r²SCAN predicts that PbInI3 [Cmcm] has a theoretical E_g of 2.21 eV.
PBEsol+SOC predicts that Mn3Fe5 [I4/mmm] has a near-Fermi-level density of states (DOS, window half-width ≈ 0.2 eV) of 1.254 states/eV per atom, a largest atomic spin magnetic moment of 2.406 Bohr magnetons and a magnitude of the largest atomic orbital magnetic moment of 0.058 Bohr magnetons.
SCAN0 gives SiBi4Se7 [P-3m1] a theoretical E_g of 1.49 eV.
PBEsol gives CrHf2 [C2/m] a mean atomic volume of 17.8 Å^3/atom.
HSE06 predicts that Al3In2AsP4 [R3m] has a theoretical direct band gap of 1.915 eV.
RS-DDH gives AgLuKFrCl6 [F-43m] a theoretical E_g of 6.25 eV.
LDA gives SnMnTlKI6 [R3] an electron band mass of 0.64 m_e.
r²SCAN0 gives InRhNbLi [F-43m] (constrained to the LiNbRhAl lattice) a theoretical direct band gap of 2.319 eV.
HSE06 gives Pb2CaSe3 [I4/mmm] (constrained to the CaPb2S3 lattice) a nearest-neighbor distance averaged over all atoms of 2.907 Å and an average distance from the Se site to its 6 nearest neighbors of 2.947 Å.
rSCAN gives Nb2ZrCaO8 [I-4m2] a heat of formation of -3.18 eV/atom.
LDA gives Ga2Pt4FeMn [P4/mmm] a near-Fermi-level density of states (DOS, window half-width ≈ 0.2 eV) of 0.721 states/eV per atom, an electron spin polarization in an energy window around E_F of -68.80 %, a Hill-averaged shear modulus G_H of 73.69 GPa, a VRH Young's modulus of 199.7 GPa, a second-order elastic constant C11 of 296.1 GPa and a second-order elastic constant C12 of 211.9 GPa.
rev-vdW-DF2 predicts that bismuth diselenide [C2/m] (under uniaxial strain of -3.6% in the [010] direction, other dimensions fixed) has a theoretical E_g of 0.51 eV.
HSE06+D3(BJ) gives SnNbS2Se2 [C2/m] a near-Fermi-level density of states (DOS, window half-width ≈ 0.2 eV) of 0.319 states/eV per atom, a Hill-averaged shear modulus G_H of 29.55 GPa, a VRH Young's modulus of 72.77 GPa and a Poisson's ratio (Voigt–Reuss–Hill average) of 0.231.
PBEsol predicts that In2Ca3O6 [I4/mmm] (constrained to the Sr3In2O6 lattice) has an E_onset (α = 10 μm⁻¹) of 3.340 eV, a R at 589 nm of 15.21 %, a refractive index at 589 nm of 2.221, an extinction coefficient κ (λ = 589 nm) of 0.320, a refractive index at 193 nm of 1.836 and an extinction coefficient κ (λ = 193 nm) of 1.403.
AM05 gives TaLaBa2O6 [R-3] (-1.5% biaxial strain in (11-20), no Poisson relaxation) (remark: doubtful: the cells may differ in a second way, such as a distortion that only some of them made, so their differences needn't come from the stated change) a theoretical direct band gap of 3.757 eV.
PBEsol predicts that Mg2YPO6 [R3] (remark: doubtful) has an electron band mass of 1.20 m_e.
rev-vdW-DF2 gives epsilon-tellurium tetraiodide ((001)-plane biaxial strain: +1.2%) a mean atomic volume of 42.3 Å^3/atom.
MS-B86bl predicts that CsCl-type InRh [Pm-3m] (under uniaxial strain of +1% in the [111] direction) has a near-Fermi-level density of states (DOS, window half-width ≈ 0.2 eV) of 0.605 states/eV per atom, a Fermi-surface average of v_F of 3.699 10⁵ m/s, a total energy per atom referenced to zero strain of 0.915 meV atom⁻¹ and an applied uniaxial stress (σ > 0 for tension) of 1.963 GPa.
DD-r²SCANH predicts that C7H6ClN3O4S2 [P1] has a theoretical E_g of 6.20 eV.
MACE-MPA-0 (machine-learned potential) gives Ni3Rh5 [Cmmm] a bulk modulus K of 232 GPa.
MACE-MPA-0+D3(BJ) (machine-learned potential) predicts that Ga7AlSe5S3 [P3m1] (at 2 GPa) has a mean atomic volume of 22.4 Å^3/atom.
As measured, unstrained Bi4Ge3O12 (I-43d) has a refractive index of 2.2. HSE06+D3(BJ) gives Bi4Ge3O12 [I4/mmm] (+4.5% uniaxial strain along [110]) an E_onset (α = 10 μm⁻¹) of 4.810 eV, a R at 589 nm of 16.76 %, a refractive index at 589 nm of 2.386, an extinction coefficient κ (λ = 589 nm) of 0.000, a refractive index at 193 nm of 2.931 and an extinction coefficient κ (λ = 193 nm) of 1.579.
r²SCAN gives Al9Cu4Pt2 [P-3m1] (constrained to the Ni2Cu4Al9 lattice) a nearest-neighbor distance averaged over all atoms of 2.409 Å and an average distance from the Pt site to its 11 nearest neighbors of 2.591 Å.
MACE-MPA-0 (machine-learned potential) gives Zn2Fe4HfGe [P4/mmm] a mean atomic volume of 13.3 Å^3/atom.
HSE06 gives CoPb2TeO6 [R-3] (under uniaxial strain of +3.6% in the [0001] direction, other dimensions fixed) a net magnetic moment μ of 0.30 μB/atom.
PET-OMat-S (machine-learned potential) gives FeZrC2 [P4/nmm] a bulk modulus K of 238 GPa.
r²SCAN gives Mo2Ta4ZrHfC6 [Pm] a length of lattice vector a of 5.415 Å, a cell parameter along the b axis of 3.127 Å, a lattice parameter c of 10.44 Å, a density of 11.99 g/cc, a nearest-neighbor distance averaged over all atoms of 2.197 Å and a conventional unit-cell parameter β of 99.97 degrees.
optB86b-vdW gives RhCu5 [P2/m] a near-Fermi-level density of states (DOS, window half-width ≈ 0.2 eV) of 0.584 states/eV per atom and a largest atomic spin magnetic moment of 0.064 Bohr magnetons.
HSE06 predicts that PbCd3S3Se [Amm2] has an E_onset (α = 10 μm⁻¹) of 2.965 eV, a R at 589 nm of 21.21 %, a refractive index at 589 nm of 2.708, an extinction coefficient κ (λ = 589 nm) of 0.000, a refractive index at 193 nm of 2.145 and an extinction coefficient κ (λ = 193 nm) of 2.113.
In the lab, C26H10F2N4S2 (P-1) shows a volume of 11.63 Å³/atom (298 K, diffraction). rVV10 predicts that C26H10F2N4S2 [P-1] has a mean atomic volume of 11.0 Å^3/atom.
PBEsol+DMFT gives Au3V [Pm-3m] (constrained to the VPt3 lattice) a largest paramagnetic-state d-shell local moment at long times of 3.196 Bohr magnetons and a largest equal-time local magnetic moment of any d shell of 3.400 Bohr magnetons.
vdW-DF-C09 predicts that ZnLaCa [I4mm] (under uniaxial strain of -1.6% in the [100] direction) has a near-Fermi-level density of states (DOS, window half-width ≈ 0.2 eV) of 0.765 states/eV per atom, a Fermi-surface average of v_F of 3.187 10⁵ m/s, a total energy per atom referenced to zero strain of 0.810 meV atom⁻¹ and an applied uniaxial stress (σ > 0 for tension) of -0.765 GPa.